Task: estimate the PET-OMAD-S (machine-learned potential) result for Ga substituting for In in InSeS in P21/c (1 in 8).
Answer: substitution energy E_sub -0.1 eV

Task: estimate the MACE-MPA-0 (machine-learned potential) result for CaPbSn₂Te₃S in #12.
Answer: B_0 41 GPa

Task: estimate the PET-MAD-S 1.6 (machine-learned potential) result for Hf₅TiNbN₇ in #160.
Answer: elastic stiffness constant C44 176.8 GPa and isotropic Poisson ratio (VRH) 0.269

Q: What does HSE06 give for LaNi₂Si₂ in #129?
A: The DOS within ~0.2 eV of E_F is 0.485 states/eV per atom.

Task: estimate the r2SCAN+rVV10 result for the As_Te defect in CaLaCuSe₂Te in #63 (1 in every 6 substituted) (remark: doubtful: the moment doesn't fit the electron count, so bands are partly filled on this k-mesh).
Answer: cell spin magnetic moment 0.652 Bohr magnetons and maximum local spin moment 0.121 Bohr magnetons

Task: estimate the r2SCAN+D3(BJ)-ATM result for the Si_Ga defect in ZrCu₂Ga in #225 (1 in every 8 substituted).
Answer: substitution energy E_sub 0.5 eV

Q: What does AM05 give for In₅AlN₅As in #1?
A: The DOS within ~0.4 eV of E_F is 0.071 states/eV per atom.

Task: estimate the PBEsol result for a (100)-oriented Ir₃Pt surface in #139 (film 3.8 angstroms in thickness).
Answer: calculated band gap 0.0 eV

Q: What does PBEsol+SOC give for a substitutional vanadium impurity at the Hf site in Ba₃Hf₂O₇ in #139 (1 in every 4 substituted) (remark: doubtful)?
A: The cell spin magnetic moment is 0.999 Bohr magnetons.

Task: estimate the MS1 result for Se substituting for B in AlB2-type YB2 in P6/mmm (1 in 36) (remark: doubtful: it includes the strain energy of another functional's geometry).
Answer: substitution energy E_sub 0.0 eV

Task: estimate the HSE06 result for a neutral Pt-on-Ca antisite in Ca2Pt3Cu in R-3m (24-atom cell).
Answer: DOS within ~0.4 eV of E_F 0.309 states/eV per atom

Q: What does HSE06 give for a (100) slab of nickel(II) selenite (NiSeO₃) in #62 (film 8.8 angstroms in thickness) (remark: not the ground state)?
A: The electron affinity (EA) is 4.3 eV.

Q: What does r2SCAN+D3(BJ) give for NpSeO₅ in #11?
A: The calculated band gap is 0.9 eV.

Task: estimate the PBEsol result for TiGeN₂O in #9.
Answer: calculated min. direct gap 2.716 eV

Q: What does r2SCAN give for the Zr_Sr defect in SrPd₄Ag in #216 (1 in every 4 substituted)?
A: The a-axis length is 7.560 Å, the mean dopant-site bond length (CN = 16) is 3.080 Å and the change in cell volume per atom is -2.285 %.

Q: What does HSEsol+SOC give for CsTiSeS2 in P-1?
A: The calculated band gap is 1.6 eV.

Task: estimate the PBEsol result for the Fe_Pb defect in tetragonal lead(II) titanate (1 in every 8 substituted) (remark: doubtful).
Answer: substitution energy E_sub 1.8 eV

Task: estimate the PBE0 result for wurtz-stannite AgCd₂GaS₄.
Answer: calculated largest energy gap near the Fermi level 2.885 eV and calculated energy gap between occupied and unoccupied states 2.885 eV
Experiment gives it a band gap of 2.15 eV (300 K).

Task: estimate the LDA result for K2Sn2S5 in C2/c.
Answer: calculated largest energy gap near the Fermi level 1.357 eV and calculated energy gap between occupied and unoccupied states 1.357 eV
In experiments on it, the band gap is 2.36 eV (monoclinic).

Q: What does PBEsol give for Ga₂Al₂PSb₃ in #25?
A: The B_0 is 59 GPa.

Q: What does rev-vdW-DF2 give for a sheet of ScGeBiTe4 in R3m (2 layers) (remark: doubtful)?
A: The work function φ is 6.0 eV.

Q: What does PBEsol give for Tl2ReCl6 in Fm-3m (remark: not the ground state)?
A: The V/N is 26 Å^3/atom.

Q: What does r2SCAN give for BaSrTiRuO₆ in #216?
A: The V/N is 12 Å^3/atom.

Task: estimate the PET-OMat-S (machine-learned potential) result for ZrTi₄Pt in #65.
Answer: ΔH_f -0.3 eV/atom

Task: estimate the CHGNet 0.3.0 (machine-learned potential) result for CaFe₂BiO₆ in #146.
Answer: VRH shear modulus G 37.32 GPa, VRH Young's modulus 91.80 GPa, elastic stiffness constant C11 154.5 GPa, elastic stiffness constant C12 73.45 GPa, elastic stiffness constant C13 26.82 GPa and elastic stiffness constant C33 50.07 GPa

Q: What does r2SCAN give for ZrCo₂BSi in #107?
A: The DOS within ~0.4 eV of E_F is 0.458 states/eV per atom.

Task: estimate the WC result for a (110)-oriented Ba₂LaAu surface in #99 (film 13.8 angstroms in thickness).
Answer: DOS within ~0.2 eV of E_F 1.298 states/eV per atom

Task: estimate the rVV10 result for the Cr_Bi defect (6-fold site) in laitakarite (Bi₄Se₃) in #166 (1 in every 16 substituted) (remark: doubtful: the moment doesn't fit the electron count, so bands are partly filled on this k-mesh).
Answer: cell spin magnetic moment 3.236 Bohr magnetons and maximum local spin moment 3.154 Bohr magnetons

Q: What does r2SCAN give for Mn substituting for Fe in Ca2LaFeO6 in R-3 (1 in 4) (remark: not the ground state)?
A: The a-axis length is 5.833 Å, the unit cell dimension c is 13.46 Å, the mean dopant-site bond length (CN = 6) is 1.885 Å and the change in cell volume per atom is 0.312 %.

Q: What does BEEF-vdW give for a (010)-oriented ScSbTe surface in #62 (film 8.1 angstroms in thickness)?
A: The DOS within ~0.2 eV of E_F is 0.214 states/eV per atom.

Q: What does HSE06+D3(BJ) give for a (100)-oriented InGaSSe surface in #31 (film 5.8 angstroms in thickness)?
A: The calculated band gap is 1.3 eV.

Task: estimate the r2SCAN result for a (100)-oriented In₂AlAsSb₂ surface in #119 (film 6.6 angstroms in thickness).
Answer: electron affinity (EA) 4.5 eV